Simulation summary

Formula, Symmetry, Case, Functional, Remark, Calculated bandgap energy [eV], expt.
RuCo₄Si₁₀, "C2/m, no. 12", uniaxially strained by +0.75% along [010], DFT (PBE), -, 0.00, -
ScF₃, "P3̄m1, no. 164", -, DFT (PBEsol), doubtful, 5.66, -
Cs₂Tl₂BrCl₅, "I4mm, no. 107", "-3.6% [100] uniaxial strain, lateral dimensions fixed", HSE06@PBE, -, 1.07, -
Hg2STe, P3m1, -, HSE06+D3(BJ), -, 0.00, -
TaSe2, -, sheet, rev-vdW-DF2, -, 0.00, -
InAlO₃, "R3c, no. 161", -, GW (G0W0 from PBE), -, 3.83, -
Sn3MgO4, Amm2, +1.6% biaxial strain in the (001) plane, PBE0@PBE, -, 2.28, -
TiMoS₂Se₂, "P3m1, no. 156", uniaxially strained by -1% along [11̄00], vdW-DF-cx, -, 0.00, -
fcc Ni, -, -, DFT (PBEsol), -, 0.00, "band gap 0 eV (a metal, no gap)"
GaAl2N3, P3m1, -0.5% biaxial strain in the (0001) plane, HSE06@PBE, -, 4.11, "GaAl2N3 (alloy, P63mc): band gap 4.87 eV (film, optical transmittance and reflectance)"
Ga₂SeS, "P6̄m2, no. 187", -, HSE06@PBE, -, 1.77, -
BiSbS₃, "P2₁/m, no. 11", -, HSE06@PBE, -, 0.94, -
CdZnS₂, "P3m1, no. 156", under biaxial strain of +0.5% in the (0001) plane, HSE06@PBE, -, 2.37, -
alpha-GeSe, -, under biaxial strain of -1.6% in the (100) plane, GW (G0W0 from PBE), -, 0.49, "unstrained GeSe (Pnma): band gap 1.0 eV (single crystal, optical absorption)"
AgYSe₂, "P3m1, no. 156", -, DFT (PBE), -, 0.84, -
Ga₃AlSb₄, "P3m1, no. 156", -, DFT (PBEsol), doubtful: the gap is so narrow that the bands may be crossed or inverted, 0.11, -
B3NP2, P3m1, "+1.5% uniaxial strain along [11-20], other dimensions held", HSE06@PBE, -, 1.28, -
InGaZnO4, R3m, -0.75% biaxial strain in the (0001) plane, PBE+D4, -, 1.08, "unstrained InGaZnO4 (R-3m): band gap 3.27 eV (powder, optical gap)"
CaPbSn₂O₆, "Pmm2, no. 25", -, HSE06 hybrid DFT, -, 3.08, -
PbAl₂ZrO₆, "R32, no. 155", -, DFT (PBEsol), -, 2.06, -
GdFe4Al8, I4/mmm, -, DFT (PBEsol), -, 0.00, -
hexagonal perovskite CsMgCl₃, -, under biaxial strain of -3.6% in the (0001) plane, GW (G0W0 from PBE), -, 7.87, unstrained CsMgCl3 (P63/mmc): band gap 8.5 eV
Al₄PAs₂Sb, "Pmm2, no. 25", under biaxial strain of +3% in the (001) plane, GW (G0W0 from PBE), -, 1.42, -
HfWS₂Se₂, "P3m1, no. 156", -, r2SCAN+rVV10, -, 0.00, -